Computed values

DFT-HSE06 run on F₆MoZn in R-3 finished: ion-clamped dielectric constant = 2.43, n = 1.56, birefringence = 0.023, normal-incidence reflectance below the band gap = 0.048, electronic part of the polarisability (α_el) = 8.10 Å³ per formula unit
DFT-HSE06 run on epsilon-Bi₂O₃ finished: ion-clamped dielectric constant = 4.87, n = 2.21, birefringence = 0.186, normal-incidence reflectance below the band gap = 0.142, electronic part of the polarisability (α_el) = 12.2 Å³ per formula unit [experimental value: Bi2O3 (α (bismite), P21/c): refractive index 2.42 (at 589 nm)]
DFT-HSE06 run on Ca₂SnTe₃ in Immm finished: ion-clamped dielectric constant = 10.4, n = 3.22, birefringence = 0.860, normal-incidence reflectance below the band gap = 0.277, electronic part of the polarisability (α_el) = 34.9 Å³ per formula unit
DFT-HSE06 run on C₁₄H₈Ag₂N₈ in P-1 finished: ion-clamped dielectric constant = 3.29, n = 1.81, birefringence = 0.557, normal-incidence reflectance below the band gap = 0.084, electronic part of the polarisability (α_el) = 35.8 Å³ per formula unit
DFT-r2SCAN run on α-O₆P₂Zn finished: ion-clamped dielectric constant = 2.77, ionic dielectric constant = 4.03, n = 1.66, birefringence = 0.019, normal-incidence reflectance below the band gap = 0.062, electronic part of the polarisability (α_el) = 9.05 Å³ per formula unit [experimental value: O6P2Zn (amorphous): refractive index 1.526 (at 546.06 nm, melt-quenched glass)]
DFT-HSE06 run on BaO₅PtSm₂ in P4/mbm finished: ion-clamped dielectric constant = 4.77, n = 2.18, birefringence = 0.067, normal-incidence reflectance below the band gap = 0.138, electronic part of the polarisability (α_el) = 17.6 Å³ per formula unit
DFT-HSE06 run on H₄MgSr in Cmc2₁ finished: ion-clamped dielectric constant = 3.78, n = 1.94, birefringence = 0.022, normal-incidence reflectance below the band gap = 0.103, electronic part of the polarisability (α_el) = 8.54 Å³ per formula unit
r²SCAN and r²SCAN+rVV10 run on MoS₂ in P6₃/mmc (remark: has imaginary modes) finished: ion-clamped dielectric constant = 10.3, ionic dielectric constant = 0.08, n = 3.22, birefringence = 1.627, normal-incidence reflectance below the band gap = 0.276, electronic part of the polarisability (α_el) = 10.7 Å³ per formula unit [experimental value: electronic permittivity 6.2 (single crystal, along c, oscillator fit to polarized infrared reflectance), refractive index 4.7 (hexagonal, at 589 nm, single value for anisotropic crystal), size of the birefringence 1.34 (layered, uniaxial, at 1550 nm, optically negative, spectroscopic ellipsometry)]
DFT-HSE06 run on O₆Sr₃W in P2₁/c finished: ion-clamped dielectric constant = 3.73, n = 1.93, birefringence = 0.025, normal-incidence reflectance below the band gap = 0.101, electronic part of the polarisability (α_el) = 16.8 Å³ per formula unit
DFT-HSE06 run on AlFO in Pnma finished: ion-clamped dielectric constant = 2.36, n = 1.54, birefringence = 0.016, normal-incidence reflectance below the band gap = 0.045, electronic part of the polarisability (α_el) = 2.30 Å³ per formula unit
DFT-HSE06 run on CaH₄O₈P₂ in P-1 finished: ion-clamped dielectric constant = 2.46, n = 1.57, birefringence = 0.063, normal-incidence reflectance below the band gap = 0.049, electronic part of the polarisability (α_el) = 11.7 Å³ per formula unit [experimental value: refractive index 1.572 (triclinic, single crystal, at 610 nm, middle principal value)]
DFT-r2SCAN run on GeO₆SiSn in P312 finished: ion-clamped dielectric constant = 3.84, ionic dielectric constant = 7.67, n = 1.96, birefringence = 0.033, normal-incidence reflectance below the band gap = 0.105, electronic part of the polarisability (α_el) = 10.0 Å³ per formula unit
r²SCAN and HSE06 run on Na₂O₃Ru in C2/c finished: ion-clamped dielectric constant = 4.74, ionic dielectric constant = 6.02, n = 2.18, birefringence = 0.581, normal-incidence reflectance below the band gap = 0.137, electronic part of the polarisability (α_el) = 8.83 Å³ per formula unit
DFT-HSE06 run on Ag₂O₈PdS₂ in P-1 finished: ion-clamped dielectric constant = 3.09, n = 1.76, birefringence = 0.219, normal-incidence reflectance below the band gap = 0.076, electronic part of the polarisability (α_el) = 18.1 Å³ per formula unit
DFT-HSE06 run on La3Ga5SiO14 in P3 finished: ion-clamped dielectric constant = 3.53, n = 1.88, birefringence = 0.010, normal-incidence reflectance below the band gap = 0.093, electronic part of the polarisability (α_el) = 32.2 Å³ per formula unit [experimental value: La3Ga5SiO14 (P321): size of the birefringence 0.0112 (at 589.3 nm, optically positive, prism goniometry); La3Ga5SiO14 (langasite, P321): refractive index 1.909 (single crystal, at 589 nm, in the basal plane, 298 K)]
DFT-HSE06 run on double perovskite Ba₂O₆SbY finished: ion-clamped dielectric constant = 3.80, n = 1.95, birefringence = 0.000, normal-incidence reflectance below the band gap = 0.104, electronic part of the polarisability (α_el) = 17.3 Å³ per formula unit
DFT-HSE06 run on AsCa₃Sb in Pmmn finished: ion-clamped dielectric constant = 8.20, n = 2.86, birefringence = 0.093, normal-incidence reflectance below the band gap = 0.233, electronic part of the polarisability (α_el) = 25.0 Å³ per formula unit
DFT-HSE06 run on Ba₂CuO₆W in I4/mmm finished: ion-clamped dielectric constant = 4.56, n = 2.13, birefringence = 0.117, normal-incidence reflectance below the band gap = 0.131, electronic part of the polarisability (α_el) = 17.5 Å³ per formula unit
DFT-HSE06 run on Ag3PS4 in Pmn21 finished: ion-clamped dielectric constant = 5.83, n = 2.42, birefringence = 0.050, normal-incidence reflectance below the band gap = 0.172, electronic part of the polarisability (α_el) = 25.3 Å³ per formula unit
DFT-r2SCAN run on columbite MgNb₂O₆ finished: ion-clamped dielectric constant = 4.56, ionic dielectric constant = 17.2, n = 2.14, birefringence = 0.200, normal-incidence reflectance below the band gap = 0.131, electronic part of the polarisability (α_el) = 13.2 Å³ per formula unit
r²SCAN and r²SCAN+rVV10 run on Ba₅CrN₅ in C2/m finished: ion-clamped dielectric constant = 11.3, ionic dielectric constant = 10.9, n = 3.36, birefringence = 0.889, normal-incidence reflectance below the band gap = 0.293, electronic part of the polarisability (α_el) = 49.6 Å³ per formula unit
DFT-r2SCAN run on Ba₂O₆PtZr in Fm-3m finished: ion-clamped dielectric constant = 5.53, ionic dielectric constant = 14.2, n = 2.35, birefringence = 0.000, normal-incidence reflectance below the band gap = 0.162, electronic part of the polarisability (α_el) = 19.9 Å³ per formula unit
DFT-r2SCAN run on YP5O14 in C2/c finished: ion-clamped dielectric constant = 2.56, ionic dielectric constant = 3.25, n = 1.60, birefringence = 0.017, normal-incidence reflectance below the band gap = 0.053, electronic part of the polarisability (α_el) = 21.0 Å³ per formula unit
DFT-HSE06 run on phoenicochroite (CrO₅Pb₂) finished: ion-clamped dielectric constant = 4.62, n = 2.15, birefringence = 0.145, normal-incidence reflectance below the band gap = 0.133, electronic part of the polarisability (α_el) = 17.0 Å³ per formula unit [experimental value: refractive index 2.44 (phoenicochroite, at 589 nm, middle principal value)]
r²SCAN and HSE06 run on Ba₂CuIrO₆ in I4/m finished: ion-clamped dielectric constant = 6.05, ionic dielectric constant = 19.1, n = 2.46, birefringence = 0.219, normal-incidence reflectance below the band gap = 0.178, electronic part of the polarisability (α_el) = 19.9 Å³ per formula unit
r²SCAN and HSE06 run on Sm3MnGaS7 in P63 finished: ion-clamped dielectric constant = 6.50, ionic dielectric constant = 9.86, n = 2.55, birefringence = 0.042, normal-incidence reflectance below the band gap = 0.191, electronic part of the polarisability (α_el) = 40.1 Å³ per formula unit
DFT-HSE06 run on Hf₂MoO₆ in P-1 finished: ion-clamped dielectric constant = 5.36, n = 2.32, birefringence = 0.352, normal-incidence reflectance below the band gap = 0.157, electronic part of the polarisability (α_el) = 14.2 Å³ per formula unit
r²SCAN+U and HSE06 run on CaFeO₅Ta in C2/c finished: ion-clamped dielectric constant = 4.12, ionic dielectric constant = 27.8, n = 2.03, birefringence = 0.073, normal-incidence reflectance below the band gap = 0.116, electronic part of the polarisability (α_el) = 12.9 Å³ per formula unit
r²SCAN+U and HSE06 run on Ag₂FeGaO₄ in P-3m1 finished: ion-clamped dielectric constant = 5.60, ionic dielectric constant = 6.17, n = 2.37, birefringence = 0.118, normal-incidence reflectance below the band gap = 0.165, electronic part of the polarisability (α_el) = 14.1 Å³ per formula unit
DFT-r2SCAN run on CaSnO3 in Cmcm finished: ion-clamped dielectric constant = 3.92, ionic dielectric constant = 8.60, n = 1.98, birefringence = 0.080, normal-incidence reflectance below the band gap = 0.108, electronic part of the polarisability (α_el) = 7.17 Å³ per formula unit
r²SCAN and r²SCAN+rVV10 run on C₂O₄Pb in P-1 finished: ion-clamped dielectric constant = 3.56, ionic dielectric constant = 9.05, n = 1.89, birefringence = 0.210, normal-incidence reflectance below the band gap = 0.094, electronic part of the polarisability (α_el) = 9.84 Å³ per formula unit
DFT-HSE06 run on LiGaSi in F-43m finished: ion-clamped dielectric constant = 16.5, n = 4.06, birefringence = 0.000, normal-incidence reflectance below the band gap = 0.366, electronic part of the polarisability (α_el) = 9.90 Å³ per formula unit